When LiO2Cl (Cmcm) is calculated with AK13, the electron effective mass is 1.96 m₀. When BaZrO3 (I4/mcm) (-3% biaxial strain in the (001) plane) is calculated with r2SCAN-L, the volume per atom is 14.3 A^3/atom. As measured, unstrained BaZrO3 (Pm-3m) has a volume of 14.73 Å³/atom (diffraction).